Calculated properties

SiO2 [#182] was studied in HSE06@PBE, where its computed maximum bandgap in the neighbourhood of the Fermi energy equals 7.240 eV and its computed E_LUMO − E_HOMO equals 7.240 eV. In experiments on SiO2 (P3221), the optical gap is 8.5 eV (the onset of absorption, not the exciton's peak, at 80 K, by optical absorption, on a single crystal).
Within PBE0, a neutral Kr interstitial in GeSi5N8 [Pm] (28-atom cell) is found to have a computed maximum bandgap in the neighbourhood of the Fermi energy of 6.378 eV and a computed E_LUMO − E_HOMO of 6.378 eV.
N(O) (next to 2 Ti) in ordered Hf0.5Ti0.5O2 [#26] (6.25% N) was studied in PBE0 (remark: doubtful), where its computed maximum bandgap in the neighbourhood of the Fermi energy equals 3.227 eV. Measurements on Hf0.5Ti0.5O2 (orthorhombic, Pbcn) find an optical gap of 3.42 eV (film, as deposited, indirect allowed transition, XPS Hf:Ti 0.48:0.52, optical absorption).
Within vdW-DF-cx, GeBiSb3Te7 [P3m1] is found to have a computed maximum bandgap in the neighbourhood of the Fermi energy of 0.377 eV and a computed E_LUMO − E_HOMO of 0.377 eV.
Within r²SCAN0, V(O) (q = 0) (next to 6 Mg) in Mg5ZnO6 [#12] (36-atom cell) is found to have a computed maximum bandgap in the neighbourhood of the Fermi energy of 3.777 eV and a computed E_LUMO − E_HOMO of 3.777 eV.
A neutral Li interstitial in In4Se3S [P3m1] (32-atom cell) was studied in PBEsol+D3, where its computed maximum bandgap in the neighbourhood of the Fermi energy equals 0.305 eV and its computed E_LUMO − E_HOMO equals 0.000 eV.
Within HSE03, ordered Mg0.5Zn0.5O [#156] is found to have a computed maximum bandgap in the neighbourhood of the Fermi energy of 3.081 eV and a computed E_LUMO − E_HOMO of 3.081 eV. Measurements on Mg0.5Zn0.5O (alloy, P63mc) find a band gap of 4.5 eV (film).
In(Sb) (site 3 of 3) in BiSb3S2Te4 [#8] (1 in 9) was studied in vdW-DF-cx, where its computed maximum bandgap in the neighbourhood of the Fermi energy equals 0.224 eV and its computed E_LUMO − E_HOMO equals 0.164 eV.
Within HSE06, Te(I) (site 2 of 2) in β-BiI (1 in 12) is found to have a computed maximum bandgap in the neighbourhood of the Fermi energy of 0.703 eV, a computed E_LUMO − E_HOMO of 0.000 eV and a maximum local spin moment of 0.100 μB. In experiments on undoped BiI (C2/m), the band gap is 0.09 eV (ARPES).
Within r2SCAN, Ge(Sn) (next to 3 S and 3 Se) in ordered SnS1.5Se0.5 [#156] (1 in 8) is found to have a computed maximum bandgap in the neighbourhood of the Fermi energy of 0.670 eV and a computed E_LUMO − E_HOMO of 0.670 eV.
Within PBE0@PBE, kotoite (Mg3B2O6) is found to have a computed maximum bandgap in the neighbourhood of the Fermi energy of 7.999 eV and a computed E_LUMO − E_HOMO of 7.999 eV.
N(O) in LaOH [#129] (12.5% N) was studied in PBE, where its computed maximum bandgap in the neighbourhood of the Fermi energy equals 1.976 eV and its computed E_LUMO − E_HOMO equals 0.000 eV.
Al(Ga) (q = 0) in GaAlB4N6 [#156] (48-atom cell) was studied in LDA, where its computed maximum bandgap in the neighbourhood of the Fermi energy equals 3.305 eV and its computed E_LUMO − E_HOMO equals 3.305 eV.
Within PBEsol, Pt(Ni) in half-Heusler ScNiSb (1 in 16) is found to have a computed maximum bandgap in the neighbourhood of the Fermi energy of 0.204 eV and a computed E_LUMO − E_HOMO of 0.204 eV. Measurements on undoped ScNiSb (F-43m) find a band gap of 0.38 eV (Arrhenius fit of resistivity).
V(N) (q = 0) (site 2 of 6) in InGaAl4N6 [#156] (36-atom cell) was studied in PBE, where its computed maximum bandgap in the neighbourhood of the Fermi energy equals 1.327 eV and its computed E_LUMO − E_HOMO equals 0.000 eV.
Ba(Sr) in Sr6GaN5 [#193] (1 in 12) was studied in HSE06@PBE (remark: doubtful), where its computed maximum bandgap in the neighbourhood of the Fermi energy equals 1.198 eV.
Within PBEsol, Ge(Si) (q = 0) (site 3 of 9) in ordered Ge0.1Si0.9 [#160] (30-atom cell) is found to have a computed maximum bandgap in the neighbourhood of the Fermi energy of 0.423 eV and a computed E_LUMO − E_HOMO of 0.423 eV.
ordered Cd0.125Zn0.875S [#156] was studied in HSE06+D3(BJ), where its computed maximum bandgap in the neighbourhood of the Fermi energy equals 2.797 eV and its computed E_LUMO − E_HOMO equals 2.797 eV.
V(C) (q = 0) (site 4 of 8) in ZrSnC2 [#156] (48-atom cell) was studied in r²SCAN+D3(BJ)-ATM (remark: doubtful), where its computed maximum bandgap in the neighbourhood of the Fermi energy equals 0.322 eV.
Within HSE06@PBE, rock-salt PbSe is found to have a computed maximum bandgap in the neighbourhood of the Fermi energy of 0.716 eV and a computed E_LUMO − E_HOMO of 0.716 eV. Experimentally, it has a band gap of 0.26 eV (NaCl type, at L).
Within PBEsol, Sn(In) in InAlPAs [#160] (1 in 7) is found to have a computed maximum bandgap in the neighbourhood of the Fermi energy of 0.967 eV and a computed E_LUMO − E_HOMO of 0.000 eV.
In(Si) (site 1 of 2) in SnGe2Si3N8 [#5] (1 in 6) was studied in mBJ, where its computed maximum bandgap in the neighbourhood of the Fermi energy equals 2.257 eV and its computed E_LUMO − E_HOMO equals 0.378 eV.
Ge(Si) (q = 0) in ordered Ge0.75Si0.25O2 [#12] (48-atom cell) was studied in r2SCAN, where its computed maximum bandgap in the neighbourhood of the Fermi energy equals 3.186 eV and its computed E_LUMO − E_HOMO equals 3.186 eV.
Al(Ga) (q = 0) in GaAlO3 [#148] (40-atom cell) was studied in PBEsol, where its computed maximum bandgap in the neighbourhood of the Fermi energy equals 4.144 eV and its computed E_LUMO − E_HOMO equals 4.144 eV. As measured, GaAlO3 (alloy, R-3c) has a band gap of 6.45 eV (film, XPS energy-loss onset).
Sb(Si) (site 1 of 2) in LaSi2TaO8 [#119] (25% Sb) was studied in HSE06, where its computed maximum bandgap in the neighbourhood of the Fermi energy equals 1.024 eV and its computed E_LUMO − E_HOMO equals 0.000 eV.
Within PBEsol0, Sn(Ge) in vacancy-ordered double perovskite Cs2GeCl6 (1 in 4) (remark: doubtful) is found to have a computed maximum bandgap in the neighbourhood of the Fermi energy of 4.328 eV.
Within HSE06@PBE, C(N) (site 2 of 2) in NaAgN2O4 [#8] (12.5% C) is found to have a computed maximum bandgap in the neighbourhood of the Fermi energy of 2.335 eV, a computed E_LUMO − E_HOMO of 2.335 eV, a net spin magnetization integrated over the cell of 1 μB and a maximum local spin moment of 0.177 μB.
V(Ba) (q = 0) (site 1 of 2) in Ba2BiSbO4Cl2 [#38] (30-atom cell) was studied in HSE06, where its computed maximum bandgap in the neighbourhood of the Fermi energy equals 2.534 eV and its computed E_LUMO − E_HOMO equals 2.534 eV.
Within PBEsol, an ultrathin sheet of GaSe is found to have a computed maximum bandgap in the neighbourhood of the Fermi energy of 1.760 eV and a computed E_LUMO − E_HOMO of 1.760 eV.
Within HSE06@PBE, a neutral O vacancy (site 5 of 6) in Hf3ZrO8 [Pmm2] (24-atom cell) is found to have a computed maximum bandgap in the neighbourhood of the Fermi energy of 3.316 eV and a computed E_LUMO − E_HOMO of 2.057 eV.
A neutral P-on-As antisite in Al2PAs [P-4m2] (32-atom cell) was studied in PBE+D3(BJ), where its computed maximum bandgap in the neighbourhood of the Fermi energy equals 1.252 eV and its computed E_LUMO − E_HOMO equals 1.252 eV.
Within B3LYP, Sn3N4 [#141] is found to have a computed maximum bandgap in the neighbourhood of the Fermi energy of 2.053 eV and a computed E_LUMO − E_HOMO of 2.053 eV. Experiment gives Sn3N4 (Fd-3m) a band gap of 1.6 eV (powder, soft X-ray absorption and emission spectroscopy).